{"formula": "AlB2N3", "sg": "P63mc", "xc": "LDA", "atomic volume [Å³/atom]": 7}
{"formula": "CaCdHg6S8", "sg": "P-42m", "xc": "PBE", "atomic volume [Å³/atom]": 27}
{"formula": "TiCl4", "sg": "P2/c", "xc": "PBE+D3(BJ)", "atomic volume [Å³/atom]": 25, "lab value": "TiCl4 (P21/c): volume = 29.62 Å³/atom (150 K, diffraction)"}
{"formula": "CaRuO3", "sg": "Imma", "xc": "PBEsol", "atomic volume [Å³/atom]": 11, "lab value": "CaRuO3 (Pnma): volume = 11.29 Å³/atom (diffraction)"}
{"formula": "ZrSiC2", "sg": "R3m", "xc": "PBE", "atomic volume [Å³/atom]": 13}
{"formula": "KSn4P3O12", "sg": "R3c", "case": "+2.4% biaxial strain in the (0001) plane", "xc": "PBE", "remark": "doubtful: the cells may differ in a second way, such as a distortion that only some of them made, so their differences needn't come from the stated change", "atomic volume [Å³/atom]": 19, "lab value": "unstrained KSn4P3O12 (R3c): volume = 16.74 Å³/atom (293 K, diffraction)"}
{"formula": "InAl2Bi3", "sg": "P3m1", "xc": "PET-MAD-S 1.6 (machine-learned potential)", "atomic volume [Å³/atom]": 34}
{"formula": "B3 AlSb", "case": "biaxial ε∥ = +3%, (001) plane", "xc": "r2SCAN", "atomic volume [Å³/atom]": 30, "lab value": "unstrained AlSb (F-43m): volume = 28.86 Å³/atom (diffraction)"}
{"formula": "Li2MgZrO4", "sg": "I-4m2", "case": "ε_[001] = -0.8%, uniaxial", "xc": "PBEsol", "atomic volume [Å³/atom]": 10}
{"formula": "YF3", "sg": "Pm-3m", "xc": "PBEsol", "atomic volume [Å³/atom]": 20, "lab value": "YF3 (Pnma): volume = 11.95 Å³/atom (diffraction)"}
{"formula": "KLaZr2O6", "sg": "P4/mmm", "xc": "SevenNet-0 (machine-learned potential)", "atomic volume [Å³/atom]": 15}
{"formula": "fcc Ru", "xc": "PBE", "atomic volume [Å³/atom]": 14, "lab value": "Ru (P63/mmc): volume = 13.57 Å³/atom (diffraction)"}
{"formula": "Zn2SeTe", "sg": "P3m1", "case": "biaxial ε∥ = -1.5%, (11-20) plane", "xc": "PET-MAD-S 1.6 (machine-learned potential)", "atomic volume [Å³/atom]": 25}
{"formula": "BaSrFeBiO6", "sg": "F-43m", "xc": "SevenNet-0 (machine-learned potential)", "remark": "not the ground state", "atomic volume [Å³/atom]": 14}
{"formula": "La7Ni3", "sg": "P6_3mc", "xc": "r2SCAN", "atomic volume [Å³/atom]": 28, "lab value": "volume = 28.83 Å³/atom (diffraction)"}
{"formula": "NdMn2Si2", "sg": "I4/mmm", "case": "ε_[001] = +2%, uniaxial", "xc": "PET-OMat-S (machine-learned potential)", "atomic volume [Å³/atom]": 17, "lab value": "unstrained NdMn2Si2 (I4/mmm): volume = 16.98 Å³/atom (diffraction)"}